Hg2CuTi-type Ti2MnGa
functional: r2SCAN meta-GGA
mass density: 5.95 g/cm3
decomposition energy ΔE_d (compound minus competing phases): -18 meV per atom
cohesive energy: 4.25 eV atom⁻¹
density of states at the Fermi level: 0.05 per eV per atom

NiAs2S4 (C2/m, No. 12)
functional: r2SCAN+rVV10
largest atomic magnetic moment: 1.35 μ_B
μ_0M: 0.00 T
energy change from FM to the most stable non-FM ordering: -30 meV per magnetic atom

monoclinic germanium dioxide (P2_1/c, No. 14), (0 1 1) face
functional: r2SCAN meta-GGA
VBM depth below vacuum: 7.95 eV

MnFe3 (Fm-3m, No. 225), (1 0 0) face
functional: r2SCAN meta-GGA
surface energy per unit area: 1.94 J m-2

Ti2NiGe2 (Pmn2_1, No. 31)
functional: r2SCAN meta-GGA
mass density: 6.46 g/cm3
decomposition energy ΔE_d (compound minus competing phases): 81 meV per atom
cohesive energy: 4.99 eV atom⁻¹
density of states at the Fermi level: 0.21 per eV per atom

Tl4O(CO3) (P-1, No. 2)
functional: r2SCAN meta-GGA
magnetic moment: 0.00 μB per atom

Cu2O(SeO3) (P213)
functional: r2SCAN+rVV10
largest atomic magnetic moment: 0.65 μ_B
μ_0M: 0.13 T
energy change from FM to the most stable non-FM ordering: -19.5 meV per magnetic atom
measured: ordered moment 0.92 μB (cubic chiral, for Cu, 20 K, neutron powder diffraction), net moment 0.143 μB/atom (at 2 K, by SQUID magnetometry, on a single crystal)

V2Au3P3 (P-62m, No. 189)
functional: r2SCAN+rVV10
calculated band gap: 0.00 eV

LaMnN2 (Pmmn)
functional: r2SCAN meta-GGA
elastic shear modulus: 93 GPa
Young's modulus of elasticity: 235 GPa

Fe9BeAl17 (P4/mmm, No. 123)
functional: r2SCAN meta-GGA
cell volume per atom: 12.4 Å3/atom

FePb2Sb (C2/m, No. 12)
functional: r2SCAN+rVV10
mass density: 9.00 g/cm3
decomposition energy ΔE_d (compound minus competing phases): 68 meV per atom
cohesive energy: 3.44 eV atom⁻¹
density of states at the Fermi level: 0.41 per eV per atom

MgSnSe (P4/nmm, No. 129)
functional: r2SCAN+rVV10
cell volume per atom: 22.7 Å3/atom

Zn2Ni2O3(O2) (R-3m, No. 166)
functional: r2SCAN+U
magnetic moment: 0.00 μB per atom

LaCoC (P4_2/mmc, No. 131)
functional: r2SCAN meta-GGA
largest atomic magnetic moment: 1.37 μ_B
μ_0M: 0.00 T
magnitude of the spin polarization at the Fermi level: 0.00 %
energy change from FM to the most stable non-FM ordering: -97 meV per magnetic atom

Ni2WO6 (P-1, No. 2)
functional: r2SCAN+U
mass density: 6.84 g/cm3
decomposition energy ΔE_d (compound minus competing phases): 107 meV per atom
density of states at the Fermi level: 0.14 per eV per atom

Ni2TiSiO6 (P2_1/c, No. 14)
functional: r2SCAN+U
cell volume per atom: 10.5 Å3/atom